Computed values

crystal & space group & system & theory & remark & result & experiment \\
\hline
Ba$_{3}$In$_{2}$O$_{5}$Se & P4/mmm, No. 123 & - & optB88-vdW & - & computed largest spacing between adjacent energy levels near the Fermi level 0.237 eV; computed HOMO-LUMO gap 0.237 eV & - \\
Cs$_{2}$LuAgCl$_{6}$ & Fm$\bar{3}$m, No. 225 & - & DFT (PBEsol) & - & computed largest spacing between adjacent energy levels near the Fermi level 3.458 eV; computed HOMO-LUMO gap 3.458 eV & - \\
CrAsSe & Pca21 & - & DFT (PBEsol) & - & computed largest spacing between adjacent energy levels near the Fermi level 0.729 eV; computed HOMO-LUMO gap 0.729 eV & - \\
HInO$_{2}$ & P2$_{1}$3, No. 198 & v$_\text{In}^{×}$, 64-atom supercell & DFT-LDA & doubtful & computed largest spacing between adjacent energy levels near the Fermi level 0.967 eV & HInO2 (Pmn21): optical gap 3.7 eV (at an unstated temperature, by diffuse reflectance, on a powder) \\
Al7P2As5 & Imm2 & - & GW (G0W0 from r2SCAN) & - & computed largest spacing between adjacent energy levels near the Fermi level 2.053 eV; computed HOMO-LUMO gap 2.053 eV & - \\
Be$_{3}$Zn$_{4}$Te$_{7}$ & R3m, No. 160 & - & HSE06 hybrid DFT & - & computed largest spacing between adjacent energy levels near the Fermi level 2.595 eV; computed HOMO-LUMO gap 2.595 eV & - \\
LiBaInCl$_{6}$ & P312, No. 149 & Cl$_\text{i}^{×}$, 27-atom supercell & DFT (PBEsol) & - & computed largest spacing between adjacent energy levels near the Fermi level 2.118 eV; computed HOMO-LUMO gap 0.675 eV & - \\
Cd2OS & Cmc21 & neutral O vacancy, 32-atom cell & DD-RSH-CAM & - & computed largest spacing between adjacent energy levels near the Fermi level 1.982 eV; computed HOMO-LUMO gap 1.982 eV & - \\
orthorhombic barium orthosilicate & Pnma, No. 62 & - & DD-RSH-CAM & - & computed largest spacing between adjacent energy levels near the Fermi level 8.290 eV; computed HOMO-LUMO gap 8.290 eV & - \\
BaCdOSe & P6$_{3}$mc, No. 186 & In$_\text{Cd}$, site fraction 1/8 & r2SCAN meta-GGA & doubtful: the moment doesn't fit the electron count, so bands are partly filled on this k-mesh & computed largest spacing between adjacent energy levels near the Fermi level 1.667 eV; computed HOMO-LUMO gap 0.000 eV & - \\
pyrochlore calcium pyroantimonate & - & Bi$_\text{Sb}$, site fraction 1/8 & r2SCAN meta-GGA & - & computed largest spacing between adjacent energy levels near the Fermi level 0.268 eV; computed HOMO-LUMO gap 0.054 eV & undoped Ca2Sb2O7 (Imma): band gap 4.02 eV \\
MgC$_{5}$P$_{2}$H$_{16}$O$_{9}$Cl$_{2}$ & P$\bar{1}$, No. 2 & v$_\text{O}^{×}$ (site 1 of 9), 70-atom supercell & DSH & - & computed largest spacing between adjacent energy levels near the Fermi level 8.853 eV; computed HOMO-LUMO gap 8.853 eV & - \\